Computed values

Task: estimate the MACE-MPA-0 (machine-learned potential) result for iron nickel selenide (Fe3Ni3Se8) (C2/m, no. 12) (-1.5% isotropic strain within the (001) plane).
Answer: energy relative to the unstrained cell 2.807 meV/atom and mean in-plane stress, positive in tension -1.831 GPa

Task: estimate the r2SCAN result for a 2D form of platinum ditelluride (PtTe2).
Answer: electron affinity 4.1 eV

Task: estimate the r2SCAN result for sodium chromium oxide (NaCr11O17) (R3m, no. 160).
Answer: magnetic moment 1.1 μB/atom

Task: estimate the Tersoff (force field) result for Ge3Si (C2/m, no. 12) (+0.8% isotropic strain within the (100) plane) (remark: without LO-TO splitting).
Answer: highest zone-center phonon 475 cm-1

Task: estimate the revPBE result for niobium tungsten oxide (NbWO4) (Cmmm, no. 65) (remark: doubtful: it includes the strain energy of another functional's geometry).
Answer: formation energy -2.0 eV/atom

Task: estimate the PET-MAD-S 1.6+D3(BJ) (machine-learned potential) result for a 2D form of molybdenum tungsten sulfide (MoWS4) (strained +1.5% along both in-plane axes).
Answer: lowest optical phonon at the zone centre (negative if imaginary) 136.9 cm⁻¹

Q: What does optB88-vdW give for W2Se3Te (P3m1, no. 156)?
A: The volume is 23 Å³/atom.

Q: What does LAK give for wurtzite silicon carbide (initialized in the wurtzite phase) (remark: doubtful: it includes the strain energy of another functional's geometry)?
A: The energy relative to the P3m1 structure is 3.56 meV/atom.

Task: estimate the SevenNet-l3i5 (machine-learned potential) result for Sc2Co2N3Cl3 (P-6m2, no. 187) (remark: not the ground state).
Answer: elastic constant C44 7.26 GPa

Q: What does PBEsol give for tetragonal barium titanate (-0.75% isotropic strain within the (001) plane)?
A: The energy relative to the unstrained cell is 1.458 meV/atom and the mean in-plane stress, positive in tension is -2.335 GPa.

Q: What does PBE give for Ti2CN (P4/mmm, no. 123)?
A: The bulk modulus is 265 GPa.

Q: What does PBE give for InBP2 (R3m, no. 160) (-1.2% isotropic strain within the (0001) plane)?
A: The lattice constant a is 3.639 Å, the lattice constant c is 19.03 Å, the density is 4.283 g/cm³, the mean distance to the nearest neighbour is 2.129 Å, the shortest distance from P to its first shell of neighbours is 1.941 Å and the longest distance from P to its first shell of neighbours is 2.185 Å.

Q: What does r2SCAN give for VTaNbC3 (P-3m1) (P-3m1 order with 33% unlike pairs)?
A: The density is 9.522 g/cm³, the mean distance to the nearest neighbour is 2.175 Å, the lattice constant a is 3.105 Å and the lattice constant c is 15.07 Å.

Task: estimate the B3LYP result for high cristobalite (silica) (under uniaxial strain of -1.2% in the [001] direction).
Answer: calculated smallest direct gap 7.320 eV
In the lab, unstrained SiO2 (P42/mnm) shows an optical gap of 8.75 eV (single crystal, 290 K, optical absorption threshold).

Task: estimate the PET-OMAD-S (machine-learned potential) result for CdTiSb2 (R3m).
Answer: elastic constant C11 73.94 GPa, elastic constant C12 73.37 GPa, elastic constant C13 5.87 GPa, elastic constant C33 67.48 GPa and elastic constant C44 3.46 GPa

Task: estimate the MACE-MPA-0+D3(BJ) (machine-learned potential) result for wurtzite gallium antimonide (uniaxial [0001] strain of -1.5%, laterally clamped).
Answer: lowest optical phonon at the zone centre (negative if imaginary) 43.76 cm⁻¹